Calculated properties

tetragonal CdP$_{2}$, substitutional Ag on the Cd site | the study of a defect (r2SCAN, against HSE06's band edges) | defect's formation energy in mid-gap, under the growth that favours it: 0.37 eV
AgO in P42/nbc | DFT-r2SCAN | volume: 13.9 Å³ per atom [lab value: AgO (C2/c): volume 13.33 Å³/atom (diffraction)]
Bi$_{3}$Sb in R3m | r2SCAN+D4 | net magnetic moment: 0.00 μB per atom
Ga15BN16 in Im-3m | r2SCANh | net magnetic moment: 0.00 μB per atom
Sr3GeO5 in I4/mcm | DD-r2SCANH with spin-orbit coupling | calculated band gap: 5.88 eV
ZrTaB$_{4}$ in P6/mmm | DFT-r2SCAN | net magnetic moment: 0.00 μB per atom
IrN$_{2}$ in P2$_{1}$/c | r2SCANh | calculated least direct gap: 1.65 eV | density: 13.46 g/cm³ | energy above competing phases: 316 meV/atom
Y$_{2}$AgHg in Fm-3m | DFT-r2SCAN | shear modulus: 29 GPa | Young's modulus: 77 GPa
Mg$_{2}$CdSe$_{3}$ in Cmc2$_{1}$ | an optimally tuned hybrid (PBE-based, with a spin-orbit correction) | calculated excess of the least direct gap over the band gap, by the optimally tuned hybrid: 0.00 eV
ZnGaPS in R3m | DFT-HSE06 | volume: 20.2 Å³ per atom
zinc-blende CdS | the study of doping limits (r2SCAN, against HSE06's band edges) | n-type doping limit below the conduction-band bottom: -0.96 eV | p-type doping limit above the valence-band top: -0.05 eV | higher doping limit: -0.05 eV
ZnSiO$_{3}$ ilmenite(0001) surface | DFT-r2SCAN | semilocal electron affinity: 1.46 eV | semilocal ionisation energy: 6.16 eV
K$_{2}$SO$_{3}$ in P-3m1 | DFT-r2SCAN | depth of the self-trapped hole's level: 2.82 eV | hole self-trapping energy: 1.26 eV
CoGa2Al6 in P-62m, interstitial P | DFT-r2SCAN | volume that one added P atom takes up: 22.3 Å³ | change of the cell's net moment with one P atom added: 0.00 μB
In$_{3}$TeS$_{3}$ in I-43m | DFT-r2SCAN | formation energy: -0.61 eV per atom
RbCuTe$_{2}$ in P2$_{1}$/c | r2SCAN+rVV10 | formation energy: -0.49 eV per atom
NbNi$_{2}$Se$_{3}$ in P2$_{1}$/m | r2SCAN+rVV10 | volume: 19.2 Å³ per atom
Ta$_{8}$Al$_{16}$C$_{21}$ in R3m, no spin | DFT-r2SCAN | density: 7.17 g/cm³ | cohesive energy: 6.47 eV/atom | states at Fermi level: 0.093 per eV per atom
Ba$_{2}$ZnSb$_{2}$ in Ibam | r2SCAN+rVV10, with faces that a learned potential relaxed and DFT didn't | formation energy of a 5 nm particle, from slabs that a learned potential relaxed and DFT didn't: -0.917 eV per atom
TlI in Fm-3m | r2SCAN+rVV10 | volume: 42.2 Å³ per atom [lab value: TlI (Pm-3m): volume 36.99 Å³/atom (diffraction)]
Bi$_{7}$WAs$_{8}$S$_{24}$ in P1 | r2SCAN+rVV10 | density: 5.30 g/cm³ | energy above competing phases: 100 meV/atom | cohesive energy: 3.36 eV/atom
Sn$_{8}$Nb$_{7}$O$_{24}$(PO$_{4}$) in Cm | r2SCANh | volume: 14.1 Å³ per atom
Cu$_{2}$BeSiTe$_{4}$ in I-42m, neutral missing Te atom, Te-rich | r2SCAN+rVV10 | formation energy: 2.50 eV
Dy3Ir3Ga8 in Immm | DFT-r2SCAN (remark: 4f moments left out) | net magnetic moment: 0.00 μB per atom
Zr$_{6}$Co$_{7}$Al$_{16}$ in Fm-3m | DFT-r2SCAN | density: 5.34 g/cm³ | energy above competing phases: 4 meV/atom | cohesive energy: 4.87 eV/atom | states at Fermi level: 0.46 per eV per atom
Hg4MnTe4Se in I-4 | r2SCAN+rVV10 | largest atomic moment: 4.32 μB | magnetisation: 0.00 T | lead of parallel spins over the best other order: -15 meV per magnetic atom
KInTe$_{2}$ in I4/mcm | DFT-r2SCAN | bulk modulus: 19 GPa
Ba$_{2}$SrTeO$_{6}$ in R-3 | a hybrid's calculation of manganese's light (HSE06 ΔSCF on r2SCAN+U's structure, scaled to measurement) | energy of Mn²⁺'s emission: 2.387 eV
Ba$_{3}$Lu$_{2}$O$_{6}$ in I4/mmm | a fit to the RPA's screening (on r2SCAN's bands) | inverse range of the screening: 1.37 Å⁻¹
Mg$_{4}$Zr in I4/mmm | DFT-r2SCAN | net magnetic moment: 0.00 μB per atom
ZrFe$_{6}$Sn$_{6}$ in P6/mmm | DFT-r2SCAN | bulk modulus: 115 GPa
TlTaS$_{3}$ in Pnma | DFT-HSE06 | calculated least direct gap: 1.12 eV | calculated band gap with spin-orbit coupling: 1.10 eV [lab value: optical gap 0.78 eV (at an unstated temperature), band gap 0.78 eV (chain structure of edge-sharing double octahedra, powder, optical measurement)]